{"formula": "Zr6SiP2", "sg": "P-62m", "xc": "HSE06", "remark": "without LO-TO splitting", "highest phonon wavenumber at q = 0 (without LO–TO splitting) [cm^-1]": 445}
{"formula": "A15 IrCr₃", "case": "+3% biaxial strain in the (001) plane", "xc": "PBEsol", "DOS near E_F (about ±0.2 eV) [states/eV per atom]": 1.563, "E_strain [meV/atom]": 33.30, "average in-plane stress (tensile positive) [GPa]": 14.40}
{"formula": "alpha′-Ag3In", "sg": "Pm-3m", "xc": "r2SCAN", "DOS near E_F (about ±0.2 eV) [states/eV per atom]": 0.290, "mean Fermi speed [10⁵ m/s]": 12.69, "VRH shear modulus G [GPa]": 23.11, "aggregate Young's modulus Y (VRH) [GPa]": 63.96, "c11 [GPa]": 104.5, "c12 [GPa]": 85.17, "experiment": "Ag3In (alloy, P63/mmc): Young's modulus = 82.3 GPa (303 K, nanoindentation)"}
{"formula": "Al₆Ag₂CoRu", "sg": "P3m1", "xc": "r2SCAN", "c33 [GPa]": 251.2, "c44 [GPa]": 68.29, "Hill-averaged Poisson ratio": 0.265, "isotropic aggregate V_P [km/s]": 6.278, "transverse elastic wave velocity in the polycrystal [km/s]": 3.551, "Debye temperature derived from elastic moduli [K]": 468.3}
{"formula": "Co2GaGe", "sg": "Fm-3m", "xc": "rSCAN", "calculated electronic band gap [eV]": 0.0}
{"formula": "VTe₂ (vanadium ditelluride)", "sg": "P6₃mc", "case": "+0.75% biaxial strain in the (0001) plane", "xc": "BEEF-vdW", "remark": "doubtful", "E_strain [meV/atom]": 0.696, "average in-plane stress (tensile positive) [GPa]": 0.563}
{"formula": "Zn₂AgHf", "sg": "Fm-3m", "xc": "r2SCAN", "D_calc [g/cc]": 10.62, "⟨d_NN⟩ [Å]": 2.766, "lattice constant a [Å]": 6.389, "mean distance between the hafnium site and the 8 closest atoms [Å]": 2.766}
{"formula": "Fe13Ni", "sg": "Amm2", "case": "-0.75% biaxial strain in the (100) plane", "xc": "r2SCAN", "remark": "doubtful: it relaxed to a cell whose proportions differ from the given one's by over 8%", "magnetization M [μB/atom]": 2.6}
{"formula": "CuAu₃", "sg": "Pmmn", "xc": "MACE-MPA-0 (machine-learned potential)", "V/N [Å^3/atom]": 17, "experiment": "CuAu3 (Pm-3m): volume = 17.07 Å³/atom (diffraction)"}
{"formula": "In2Zr2Se3S3", "sg": "Pm", "xc": "r2SCAN", "shortest Se–X distance (X in the first shell) [Å]": 2.768, "longest Se bond length in the first coordination shell [Å]": 2.794}
{"formula": "TiCo7", "sg": "P-6m2", "xc": "MS-B86bl", "remark": "doubtful", "magnetization M [μB/atom]": 1.2}
{"formula": "C₆H₃F₃", "sg": "C2/c", "xc": "HSE06+D3", "calculated electronic band gap [eV]": 5.7}
{"formula": "SiCl₄ (silicon tetrachloride)", "sg": "I-43m", "xc": "HSE06+D3", "calculated electronic band gap [eV]": 7.2}
{"formula": "Hg₂PbSeTe₂", "sg": "I4/mmm", "xc": "PBEsol", "remark": "without LO-TO splitting", "highest phonon wavenumber at q = 0 (without LO–TO splitting) [cm^-1]": 112}
{"formula": "CaPt2GeSi", "sg": "P4/nmm", "xc": "HSE06", "formation enthalpy [eV/atom]": -1.0}
{"formula": "Hf₄S", "sg": "Pm-3m", "xc": "r2SCAN", "calculated electronic band gap [eV]": 0.0}